CeScSi (space group I4/mmm), -3% biaxial strain in the (001) plane, other dimensions held by SevenNet-0 (machine-learned potential) -> ΔE vs. the undeformed cell 19.68 meV/atom, average in-plane stress (σ_xx + σ_yy)/2 (tensile > 0) -4.682 GPa
Ag2CaO4 (space group I4_1/a) by DFT-PBEsol -> formation energy -1.05 eV/atom
NaSbTe2 (space group R-3m) by mBJ -> calculated band gap 1.11 eV [experiment: NaSbTe2 (alloy, Fm-3m): band gap = 0.47 eV]
TiTa4 (space group R-3m), -1.2% biaxial strain in the (0001) plane by PET-OMAD-S (machine-learned potential) (remark: without LO-TO splitting) -> highest phonon wavenumber at q = 0 (without LO–TO splitting) 198 cm⁻¹
sphalerite ZnTe, +4.5% shear deformation between [110] and [001] by RS-DDH -> calculated band gap 1.97 eV [experiment: unstrained ZnTe (F-43m): band gap = 2.39 eV (2 K)]
ZrBaO3 (space group R-3) by DFT-PBEsol -> max. Γ phonon freq. (computed cell) 642.3 cm⁻¹
PbMgSSe (space group P-6m2) by DFT-HSE06 -> calculated minimum direct band gap 1.547 eV
Sr2N2H (space group C2/c) by HISS (remark: doubtful: the k-mesh, or the interpolation on it, may be too coarse) -> electronic density of states near the Fermi level (within about 0.2 eV) 0.161 states/eV per atom
wurtzite MgSe (space group P6_3mc) by DFT-PBEsol -> volume per atom 26.2 Å3/atom
AuCu2SbS4 (space group I-42m), +2% uniaxial strain along [001] by r2SCAN+SOC -> electronic density of states near the Fermi level (within about 0.2 eV) 0.106 states/eV per atom
Nb2N2SO (space group P-1) by DFT (LDA) -> formation energy -1.53 eV/atom
RbBiSTe (space group R3m), on the lattice of CsBiSTe by DFT-HSE06 -> calculated minimum direct band gap 2.003 eV
Al3YO6 (space group R3) by BLYP -> volume per atom 10.2 Å3/atom
SnPbS2 (space group C2/m) by PET-OMat-S (machine-learned potential) -> frequency of the lowest Γ-point optical mode (negative values denote imaginary frequencies) -40.13 cm⁻¹
Hf2PdN (space group R-3m) by DFT-r2SCAN -> mass density 13.03 g/cm3, average nearest-neighbor distance 2.395 Å, lattice parameter a 3.175 Å, unit-cell parameter c 20.92 Å, average nearest-neighbor distance at the 3-coordinate Hf site 2.239 Å
Ga3ZnTi3Ge2 (space group P-62m) by DFT-PBEsol -> calculated band gap 0.00 eV